First-principles data

r2SCAN+rVV10 run on Ru2La2Br in P-6m2 finished: calculated E_gap = 0.00 eV
DD-r2SCANH with spin-orbit coupling run on PtRb2Cl6 in Fm-3m finished: calculated E_gap = 4.45 eV
DFT-HSE06 run on CdI2-type MgBr2 finished: calculated E_gap = 5.60 eV; vs experiment: band gap 8.2 eV
r2SCAN+rVV10 run on Bi3NiRb in P63/mmc finished: calculated E_gap = 0.00 eV
DFT-r2SCAN run on Na2GeSe3 in C2/m finished: calculated E_gap = 2.33 eV; vs experiment: Na2GeSe3 (P21/c): band gap 2.6 eV (absorption edge in optical transmission)
r2SCAN+rVV10 run on Sc2Cu2PbO5 in C2/m finished: calculated E_gap = 1.06 eV
r2SCAN+U run on CsCoSe2O8 in P-3 finished: calculated E_gap = 1.51 eV
DFT-HSE06 run on Li2MoO4 in I-4 finished: calculated E_gap = 5.95 eV
DFT-HSE06 run on PrB2O4Cl in P-1 (remark: 4f levels left out) finished: calculated E_gap = 6.61 eV
r2SCAN0 run on elpasolite YNaCs2F6 finished: calculated E_gap = 10.67 eV
DFT-r2SCAN run on ReNiY2O6 in P21/c finished: calculated E_gap = 1.16 eV
DFT-r2SCAN run on ThGdSi4 in P6/mmm finished: calculated E_gap = 0.00 eV
DFT-HSE06 run on PtBaNaH3 in P63/mmc finished: calculated E_gap = 1.85 eV
DFT-HSE06 run on Au3Cs3As2 in Cmce finished: calculated E_gap = 1.85 eV
HSE06+D3 run on LaBiO2Te in Cmcm finished: calculated E_gap = 1.78 eV
DFT-HSE06 run on GaAgP2Se6 in P-31c finished: calculated E_gap = 1.38 eV; vs experiment: GaAgP2Se6 (α, orthorhombic, Pbca): band gap 2.6 eV
r2SCAN+rVV10 run on Cd4CsSb3 in P4/mmm finished: calculated E_gap = 0.00 eV
r2SCAN+D4 run on SbBO3 in P21 finished: calculated E_gap = 4.38 eV
DFT-PBE run on BiHgCs in I-4m2, spin-unpolarized finished: calculated E_gap = 0.47 eV
r2SCAN+U run on PdMnCl6 in R-3 finished: calculated E_gap = 0.97 eV
DFT-r2SCAN run on WAlCoO6 in P312 finished: calculated E_gap = 1.07 eV
DFT-HSE06 run on Rb3Pd4F12 in P4/mmm finished: calculated E_gap = 1.19 eV
DFT-HSE06 run on portlandite (CaO2H2) finished: calculated E_gap = 6.13 eV
DFT-HSE06 run on Ir3AsS4 in Cc finished: calculated E_gap = 1.64 eV